Simulation summary

## zinc-blende BP (space group F-43m), Hg(B), 1/27 substitution
mBJ results
computed largest eigenvalue gap in the neighborhood of the Fermi level: 1.032 eV
computed HOMO-LUMO energy gap ΔEHL: 0.000 eV
lab value: undoped BP (F-43m): band gap = 2.2 eV (powder, optical spectroscopy)

## AlN (space group R-3m), under +0.8% of biaxial strain in the (111) plane
HSE results
computed largest eigenvalue gap in the neighborhood of the Fermi level: 5.823 eV
computed HOMO-LUMO energy gap ΔEHL: 5.823 eV
lab value: unstrained AlN (phase not stated): band gap = 6.2 eV (extrapolated to 0 K, Varshni fit)

## MgZn5O6 (space group P3m1), V(Zn)^{0} (site 3 of 5), 36-site supercell
GGA-PBE results
remark: doubtful: the moment doesn't fit the electron count, so bands are partly filled on this k-mesh
computed largest eigenvalue gap in the neighborhood of the Fermi level: 1.000 eV
computed HOMO-LUMO energy gap ΔEHL: 0.000 eV

## Mg3Zn2O5 (space group Immm), As(O) (site 1 of 3), doped with 10% arsenic
GGA-PBEsol results
computed largest eigenvalue gap in the neighborhood of the Fermi level: 1.101 eV
computed HOMO-LUMO energy gap ΔEHL: 0.000 eV

## W3MoS7Se (space group P3m1)
PBE0@PBE results
computed largest eigenvalue gap in the neighborhood of the Fermi level: 1.881 eV
computed HOMO-LUMO energy gap ΔEHL: 1.881 eV

## Al5InGa2P6As2 (space group P1), neutral As-on-P antisite (site 6 of 6), 32-atom cell
r2SCAN+rVV10 results
computed largest eigenvalue gap in the neighborhood of the Fermi level: 1.805 eV
computed HOMO-LUMO energy gap ΔEHL: 1.805 eV

## RbTlO (space group P4/nmm)
PBE0@PBE results
computed largest eigenvalue gap in the neighborhood of the Fermi level: 1.791 eV
computed HOMO-LUMO energy gap ΔEHL: 1.791 eV

## ScAlN2 (space group R-3m), neutral H interstitial, 28-atom cell
GGA-PBEsol results
computed largest eigenvalue gap in the neighborhood of the Fermi level: 0.814 eV
computed HOMO-LUMO energy gap ΔEHL: 0.000 eV